Computed values

Within HISS, NiBiF5 [C2/c] (remark: not the ground state) is found to have a theoretical widest gap near the Fermi level of 6.063 eV, a theoretical gap between filled and empty levels of 6.063 eV and a largest spin moment on one atom of 1.814 μB. In3Ga3AlAs7 [P1] was studied in HISS, where its theoretical widest gap near the Fermi level equals 1.257 eV and its theoretical gap between filled and empty levels equals 1.257 eV. Within DFT-LDA, PdSe6Br2 [P-1] is found to have a theoretical widest gap near the Fermi level of 0.621 eV and a theoretical gap between filled and empty levels of 0.621 eV. Within r2SCAN+D3(BJ), AuPSe₄ [P1̄] is found to have a theoretical widest gap near the Fermi level of 1.035 eV and a theoretical gap between filled and empty levels of 1.035 eV. Within HSE06 hybrid DFT, substitutional Ca on the Sn site (CaSn) in cubic BaO₃Sn (substitution level 1/8) is found to have a theoretical widest gap near the Fermi level of 3.430 eV and a theoretical gap between filled and empty levels of 0.000 eV. Measurements on undoped BaO3Sn (cubic perovskite, Pm-3m) find a band gap of 2.99 eV (single crystal, 300 K, optical absorption). Within HSE06 hybrid DFT, a neutral K self-interstitial (Kᵢ) in K₂O₆SnTe [R3] (periodic cell with 40 atoms) is found to have a theoretical widest gap near the Fermi level of 4.082 eV and a theoretical gap between filled and empty levels of 0.000 eV. A neutral vacancy on the Mg sublattice (VMg) in a sheet of I₆Mg₂Mn (periodic cell with 36 atoms) was studied in HISS, where its theoretical widest gap near the Fermi level equals 3.785 eV, its theoretical gap between filled and empty levels equals 0.044 eV, its net spin moment of the cell equals 18 μB and its largest spin moment on one atom equals 4.736 μB. Within DD-RSH-CAM, a neutral vacancy on the Ge sublattice (VGe) (site 4 of 4) in Ge₄SSe₃ [Pc] (periodic cell with 32 atoms) is found to have a theoretical widest gap near the Fermi level of 0.801 eV and a theoretical gap between filled and empty levels of 0.581 eV. In experiments on GeS0.25Se0.75 (alloy, Pnma), the band gap is 1.27 eV (nanostructure, diffuse reflectance). A neutral P vacancy (site 3 of 7) in In3GaAl3P7 [Cm] (42-atom cell) was studied in HSE06 hybrid DFT (remark: doubtful), where its theoretical widest gap near the Fermi level equals 0.561 eV, its net spin moment of the cell equals 0.500 μB and its largest spin moment on one atom equals 0.117 μB. Substitutional Bi on the Sn site (BiSn) (site 2 of 2) in As₄BeCdSn₂ [I4̄] (substitution level 1/8) was studied in HSE06 hybrid DFT, where its theoretical widest gap near the Fermi level equals 0.288 eV and its theoretical gap between filled and empty levels equals 0.000 eV. Within r2SCANh, Li₂Na₂O₄Ru [C2/m] (remark: not the ground state) is found to have a theoretical widest gap near the Fermi level of 1.822 eV, a theoretical gap between filled and empty levels of 1.822 eV and a largest spin moment on one atom of 1.312 μB. Within mBJ, GeSi5 [Pmm2] is found to have a theoretical widest gap near the Fermi level of 1.174 eV and a theoretical gap between filled and empty levels of 1.174 eV. Within r2SCAN meta-GGA, a neutral vacancy on the K sublattice (VK) in AgCdKS₂ [P2/c] (periodic cell with 30 atoms) is found to have a theoretical widest gap near the Fermi level of 2.438 eV and a theoretical gap between filled and empty levels of 0.000 eV. In experiments on undoped AgCdKS2 (alloy, P-3m1), the band gap is 1.92 eV (diffuse reflectance). Within HSE06 hybrid DFT, a neutral vacancy on the Sc sublattice (VSc) (site 2 of 3) in InN₃Sc₂ [P4/mmm] (periodic cell with 48 atoms) is found to have a theoretical widest gap near the Fermi level of 1.479 eV and a theoretical gap between filled and empty levels of 0.000 eV. Br₆Cs₂HgPd [I4/mmm] was studied in HSE06 hybrid DFT, where its theoretical widest gap near the Fermi level equals 2.093 eV and its theoretical gap between filled and empty levels equals 2.093 eV. Within DFT (PBEsol), substitutional Pd on the Mg site (Pd_Mg) in MgO₃V [Cmcm] (substitution level 1/6) is found to have a theoretical widest gap near the Fermi level of 0.238 eV and a theoretical gap between filled and empty levels of 0.029 eV.